crystal & space group & functional & result & measured \\
\hline
Sc6Rh7Ga16 & Fm-3m & r2SCAN & imaginary part of the interband dielectric function at 0.5 eV 78; imaginary part of the interband dielectric function at 0.75 eV 69; imaginary part of the interband dielectric function at 1 eV 46; imaginary part of the interband dielectric function at 1.25 eV 30; imaginary part of the interband dielectric function at 1.5 eV 19; imaginary part of the interband dielectric function at 2 eV 18 & - \\
SrMo$_2$O$_4$(AsO$_4$)$_2$ & P2$_1$/c & r2SCAN + spin-orbit coupling & spin splitting of the valence band 0.00 meV; linear spin-splitting coefficient for holes 0.00 eV Å; conduction-electron spin splitting 0.00 meV; CB spin-splitting coefficient α 0.00 eV Å & - \\
Ca-Pt-Ga compound Ca$_2$PtGa$_2$ & C2/m & r2SCAN & spectral width of the indefinite-permittivity range 0.00 eV; interband ε$_2$ averaged over 800–2500 nm 33 & - \\
Y$_5$ZnSe$_4$ (yttrium zinc selenide) & I4/m & r2SCAN & real dielectric function ε$_1$(633 nm) -0.95; imaginary part of the dielectric function at 633 nm 8.3 & - \\
CeYbS$_3$ (cerium ytterbium sulfide) & Cmcm & HSE06 & computed band-gap energy 1.35 eV & CeYbS3 (Pnma): band gap 1.3 eV (diffuse reflectance) \\
Ba-Eu-Cd compound BaEuCd$_4$ & P6/mmm & r2SCAN & magnitude of C$_Q$(Eu) 202 MHz; highest ν$_{NQR}$(Eu) 60.6 MHz; V$_{zz}$ at the Cd nucleus 12.4 ×10²¹ V/m²; asymmetry parameter η of the Cd EFG tensor 0.05 & - \\
RhSnSb (rhodium tin antimonide) & P2$_1$/c & r2SCAN & E$_{form}$ -0.39 eV/atom & - \\
YBi$_2$ScO$_6$ (yttrium bismuth scandium oxide) & R3 & r2SCAN & DOS effective mass m$_d$* of the conduction band 1.7 mₑ; effective density of states at the conduction band edge at 300 K 5.3e+19 per cm³; energy offset of the second conduction band from the first 0.70 eV; hole effective mass 4.8 mₑ; hole DOS effective mass 5.6 mₑ; N$_v$ at 300 K 3.3e+20 per cm³ & - \\
Ba-Pt-Ga compound BaPt$_6$Ga$_4$ & P$\bar{6}$m2 & r2SCAN & Bader partial charge averaged over Ba sites 1.27 e; Bader partial charge averaged over Pt sites -0.67 e; Bader partial charge averaged over Ga sites 0.69 e & - \\
Sc$_2$MgRuC (scandium magnesium ruthenium carbide) & P4/mmm & r2SCAN & average Bader volume of Sc 12.2 Å^3; average Bader volume of Mg 9.5 Å^3; average Bader volume of Ru 30.9 Å^3; average Bader volume of C 12.8 Å^3 & - \\
Cu$_4$P$_3$Se$_4$ & P$\bar{1}$ & r2SCAN & m$_e$* at 46° from the (100) plane normal 0.30 mₑ; electron effective mass m* along a direction tilted 35° from the reciprocal axis b* 0.54 mₑ; electron m* at 17° relative to the c axis 3.8 mₑ & - \\
Li$_4$NH & I4$_1$/a & r2SCAN & C16 17.5 GPa & - \\
Nb$_2$S (niobium sulfide) & P4/nmm & r2SCAN+rVV10 & Fermi-level DOS projected onto Nb 4d orbitals (per eV per Nb atom) 0.87; Fermi-level DOS projected onto S 3p orbitals (per eV per S atom) 0.15 & - \\
CsLiNpCl$_6$ (cesium lithium neptunium chloride) & P$\bar{3}$1c & r2SCAN+U & distance between the nearest lithium and chlorine atoms 2.60 angstrom; distance between the nearest neptunium and chlorine atoms 2.62 angstrom; distance between the nearest cesium and chlorine atoms 3.49 angstrom & - \\
KLi$_3$TiO$_4$ (potassium lithium titanium oxide) & P$\bar{1}$ & r2SCAN & Bader partial charge averaged over K sites 0.81 e; Bader partial charge averaged over Li sites 0.89 e; Bader partial charge averaged over Ti sites 2.16 e; Bader partial charge averaged over O sites -1.41 e & - \\
Na$_3$AuS$_2$ (sodium gold sulfide) & R$\bar{3}$c & r2SCAN + spin-orbit coupling & spin splitting of the valence band 0.00 meV; linear spin-splitting coefficient for holes 0.00 eV Å; conduction-electron spin splitting 0.00 meV; CB spin-splitting coefficient α 0.00 eV Å & - \\
Cr2Ru2N & R-3m & r2SCAN & shear modulus 163 GPa; E-modulus 397 GPa; Poisson's ratio σ 0.21; crystallographic density D$_x$ 9.45 g/cm^3; B 231 GPa; universal anisotropy factor A$_U$ 0.18 & - \\
CrI$_2$Br & C2/m & HSE06 & computed band-gap energy 1.79 eV & - \\
Ca-Mg-Ga compound Ca$_5$MgGa$_6$ & Immm & r2SCAN & imaginary part of the interband dielectric function at 3 eV 8.5; imaginary part of the interband dielectric function at 5 eV 5.6 & - \\
Cu$_2$MnBr$_4$ (copper manganese bromide) & I$\bar{4}$2m & r2SCAN+U+rVV10 & magnetization 0.33 T & - \\
CuS$_3$Br & Pmna & r2SCAN & E$_{form}$ -0.17 eV/atom & - \\
Y-Rh-Zn compound Y$_3$RhZn & Fmmm & r2SCAN & Bader partial charge averaged over Y sites 1.35 e; Bader partial charge averaged over Rh sites -2.37 e; Bader partial charge averaged over Zn sites -1.67 e & - \\
Pd-Cu-Zn compound PdCuZn$_2$ & P4/mmm & r2SCAN & imaginary part of the interband dielectric function at 3 eV 8.2; imaginary part of the interband dielectric function at 5 eV 6.3 & - \\
HfCo4Ir & F-43m & r2SCAN & reflectivity (450 nm) 55 %; reflectivity (550 nm) 51 %; reflectivity (633 nm) 59 %; reflectivity (650 nm) 61 % & - \\